Simulation summary

## Ni₂Pd₇Te [C2/m, monoclinic]
DFT-r2SCAN results
remark: the magnetic order is undecided
largest atom-resolved magnetic moment: 1.14 Bohr magnetons
volume magnetization μ_0M: 0.00 T
absolute DOS spin polarization at E_F: 0.00 %
lowest energy among non-FM spin configurations, referenced to FM: -1 meV per magnetic atom

## La₂PdSiO₆ [Pnma, orthorhombic]
DFT-r2SCAN results
computed electronic band gap: 2.11 eV

## In₅As₁₁O₂₄ [C2, monoclinic]
r²SCAN+rVV10 results
formation energy: -1.46 eV atom⁻¹

## BiSbS [P3m1]
r²SCAN+rVV10 results
formation energy: -0.21 eV atom⁻¹

## Bi₂S₆O₂₁ [P1̄, triclinic]
DFT-HSE06 results
computed electronic band gap: 6.02 eV

## Mn₂HfSe₄ [P4₁22, tetragonal]
r²SCAN+rVV10 results
magnetic moment per atom: 0.00 μB/atom

## VRu3 [Pm-3m], (221) surface
DFT-r2SCAN results
surface energy γ: 2.67 J m-2

## CuFeSeS [I2₁2₁2₁, orthorhombic]
r²SCAN+rVV10 results
formation energy: -0.43 eV atom⁻¹

## AcFe2Ge2 [I4/mmm]
DFT-r2SCAN results
volumetric mass density: 8.20 g/cm³
E_hull (compound itself excluded from the hull): 74 meV/atom
energy of cohesion: 4.49 eV atom⁻¹
DOS at the Fermi level: 0.53 per eV per atom

## Cu₂MnGeO₄ [C222, orthorhombic]
r²SCAN+U results
shear modulus: 15 GPa
tensile modulus: 42 GPa

## YCrS3 [Pnma]
DFT-r2SCAN results
remark: the magnetic order is undecided
magnetic moment per atom: 0.60 μB/atom

## W₃S₇ [C2, monoclinic]
r²SCAN+rVV10 results
cell volume per atom: 19.6 Å³/atom

## Sc₂RhIr₁₁Sn₂B₂ [P4mm, tetragonal]
DFT-r2SCAN results
magnetic moment per atom: 0.00 μB/atom

## CaSe [P6₃/mmc, hexagonal]
DFT-r2SCAN results
formation energy: -2.25 eV atom⁻¹
experiment: CaSe (Fm-3m): formation enthalpy -368.2 kJ/mol (single crystal, 298 K)

## CoTe₂ [P3̄m1, trigonal]
r²SCAN+rVV10 results
computed electronic band gap: 0.00 eV
experiment: CoTe2 (Pnnm): band gap 0 eV (a metal, no gap)

## Ca₃Mn₂Si₄O₁₄ [C2/c, monoclinic]
r²SCAN+U results
volumetric mass density: 3.46 g/cm³
E_hull (compound itself excluded from the hull): 7 meV/atom

## Co₄Ni₃B₃(101̄0) surface [P6₃mc, hexagonal]
DFT-r2SCAN results
surface energy γ: 2.42 J m-2

## YMnO2(BO3) [P-1]
r²SCAN+U results
volumetric mass density: 4.50 g/cm³
E_hull (compound itself excluded from the hull): 35 meV/atom

## rock-salt TaC [Fm-3m], (100) surface
DFT-r2SCAN results
surface energy γ: 1.68 J m-2
experiment: TaC (phase not stated): mean surface energy 1.29 J/m² (1373 K)

## FeO(OH) [R3m]
r²SCAN+U+rVV10 results
shear modulus: 40 GPa
tensile modulus: 107 GPa

## Ca3Cu4O7 [Cmmm]
r²SCAN+U results
computed electronic band gap: 1.13 eV

## Ni2NbSn [Fm-3m], (111) surface, no spin
DFT-r2SCAN results
vacuum work function: 4.82 eV

## Sr₂MgIrO₆ [I4/m, tetragonal]
DFT-r2SCAN results
magnetic moment per atom: 0.00 μB/atom

## Ba₄SnC₃ [C2/m, monoclinic]
DFT-r2SCAN results
K_0: 33 GPa

## CaPdN [P4₂/mmc, tetragonal]
DFT-r2SCAN results
magnetic moment per atom: 0.00 μB/atom

## BeAlBO₄ [Pc, monoclinic]
DFT-r2SCAN results
computed electronic band gap: 6.75 eV

## Ga₂AlSbTe₆ [C2/m, monoclinic]
r²SCAN+rVV10 results
cell volume per atom: 32.5 Å³/atom

## Ca₃RhBi₃ [C2/m, monoclinic]
r²SCAN+rVV10 results
volumetric mass density: 6.62 g/cm³
E_hull (compound itself excluded from the hull): 85 meV/atom
energy of cohesion: 3.63 eV atom⁻¹
DOS at the Fermi level: 0.43 per eV per atom

## VMoP2 [P-6m2]
DFT-r2SCAN results
cell volume per atom: 13.8 Å³/atom

## Ti₂ReO₆ [P2₁/c, monoclinic]
r²SCAN+U results
formation energy: -2.72 eV atom⁻¹

## Co₂Au₂O₅ [P3̄m1, trigonal]
r²SCAN+U results
cell volume per atom: 12.4 Å³/atom

## Cu₈Cr₄Ge₇O₂₄ [P3̄m1, trigonal]
r²SCAN+U results
formation energy: -1.58 eV atom⁻¹